{"compound": "Cs2AgYF6", "space_group": "Fm-3m", "system": "using the Cs2NaYF6 cell parameters", "method": "DFT (LDA)", "static ε_r": 13.0}
{"compound": "Cr2NiO3", "space_group": "P-3m1", "method": "DFT-r2SCAN", "density of states N(E) averaged over approximately E_F ± 0.4 eV [states/eV per atom]": 0.685, "highest spin moment of any atom [μB]": 2.957}
{"compound": "TaNb3N4", "space_group": "Pm", "system": "-1% uniaxial strain along [010]", "method": "DFT-PBE", "density of states N(E) averaged over approximately E_F ± 0.2 eV [states/eV per atom]": 0.296}
{"compound": "HfO2 (hafnia)", "space_group": "P-3m1", "method": "PBE+D3(BJ)", "atomic volume [Å³/atom]": 13.9, "observed": "HfO2 (P21/c): volume = 11.53 Å³/atom (diffraction)"}
{"compound": "Sc2NbVAl4Sb4", "space_group": "C222", "system": "+1.6% equibiaxial strain in (010)", "method": "LAK", "density of states N(E) averaged over approximately E_F ± 0.4 eV [states/eV per atom]": 0.467}
{"compound": "w-BN", "space_group": "P63mc", "method": "PBE+D3(BJ)", "calculated energy gap [eV]": 5.26, "observed": "BN (phase not stated): band gap = 6.4 eV (300 K, indirect)"}
{"compound": "WMo3O12", "space_group": "Pm", "system": "+0.5% equibiaxial strain in (001)", "method": "r²SCAN+rVV10", "electron effective mass m* [m₀]": 1.02}
{"compound": "BrF3", "space_group": "Cmc21", "system": "+3% uniaxial strain along [001]", "method": "DFT-r2SCAN", "direction-averaged hole mass m_h (harmonic mean) [m₀]": 1.872}
{"compound": "CsCl-type nickel monoaluminide", "system": "2.5 GPa", "method": "EAM (force field)", "atomic volume [Å³/atom]": 11.2, "observed": "NiAl (Pm-3m) at ambient pressure: volume = 11.96 Å³/atom (diffraction)"}
{"compound": "luzonite-type In3GaAs4", "space_group": "P-43m", "method": "DFT-PBEsol", "unit cell dimension a [Å]": 5.983, "density [g/cm^3]": 5.535, "⟨d_NN⟩ [Å]": 2.539, "min. Ga–1NN distance [Å]": 2.485, "longest Ga bond length in the first coordination shell [Å]": 2.485}
{"compound": "VNbC2", "space_group": "P-6m2", "method": "DFT-PBEsol", "unit cell dimension a [Å]": 3.027, "c-axis length [Å]": 4.970, "density [g/cm^3]": 7.066, "⟨d_NN⟩ [Å]": 2.114, "min. V–1NN distance [Å]": 2.082, "longest V bond length in the first coordination shell [Å]": 2.082}
{"compound": "Ga2Al2PAs3", "space_group": "Cm", "system": "-1% uniaxial strain along [100]", "method": "DFT-r2SCAN", "atomic volume [Å³/atom]": 22.1}
{"compound": "InAlO3", "space_group": "R3c", "method": "SevenNet-l3i5 (machine-learned potential)", "C44 [GPa]": 83.13}
{"compound": "GeTe (germanium monotelluride)", "space_group": "F-43m", "method": "PET-OMat-S (machine-learned potential)", "atomic volume [Å³/atom]": 38.9, "observed": "GeTe (Fm-3m): volume = 27.27 Å³/atom (diffraction)"}
{"compound": "WO2Cl2 (tungsten(VI) dichloride dioxide)", "space_group": "Pmc2_1", "system": "-1% strain applied along the [100] axis", "method": "DFT (LDA)", "remark": "doubtful", "direction-averaged hole mass m_h (harmonic mean) [m₀]": 1.723}
{"compound": "GaAl3O6", "space_group": "Pm", "system": "+1.6% equibiaxial strain in (001)", "method": "DFT-PBEsol", "longest O bond length in the first coordination shell [Å]": 2.043, "relative change in the (001) interplanar spacing [%]": -0.916}
{"compound": "GaAlAs2", "space_group": "P4/mmm", "method": "r²SCAN+rVV10", "atomic volume [Å³/atom]": 18.4}
{"compound": "ThCr2Si2-type LaCo2P2", "space_group": "I4/mmm", "system": "ferromagnetic order", "method": "DFT-PBE", "density of states N(E) averaged over approximately E_F ± 0.4 eV [states/eV per atom]": 0.709, "spin polarization ratio near the Fermi energy [%]": 18.92, "highest spin moment of any atom [μB]": 0.551, "observed": "LaCo2P2 (I4/mmm): ordered moment = 0.44 μB (for Co, by neutron diffraction, on a polycrystal)"}
{"compound": "PbHfO3 (lead hafnate)", "space_group": "P4mm", "system": "using the PbTiO3 cell parameters", "method": "PET-OMAD-S (machine-learned potential)", "frequency of the lowest Γ-point optical mode (negative values denote imaginary frequencies) [cm⁻¹]": 62.56}
{"compound": "NaLiMn4O8", "space_group": "Pmmn", "method": "PBE+U", "magnetic moment [μB per atom]": 1.00}
{"compound": "AlTaO4 (aluminium tantalate)", "space_group": "P-42_1m", "method": "DFT-PBEsol", "ΔE_f [eV atom⁻¹]": -2.84}
{"compound": "GeSiO4", "space_group": "P-42_1m", "method": "DFT-PBEsol", "unit cell dimension a [Å]": 4.319, "c-axis length [Å]": 5.596, "density [g/cm^3]": 5.240, "⟨d_NN⟩ [Å]": 1.801, "min. Si–1NN distance [Å]": 1.784, "longest Si bond length in the first coordination shell [Å]": 1.844}
{"compound": "Ge3Si", "space_group": "P-3m1", "method": "B3LYP", "calculated E_g^dir [eV]": 1.457}
{"compound": "WSi2 (tungsten disilicide)", "space_group": "Fm-3m", "method": "DFT-PBE", "ΔE_f [eV atom⁻¹]": 0.53, "observed": "WSi2 (tetragonal, I4/mmm): formation enthalpy = -22.4 kcal/mol"}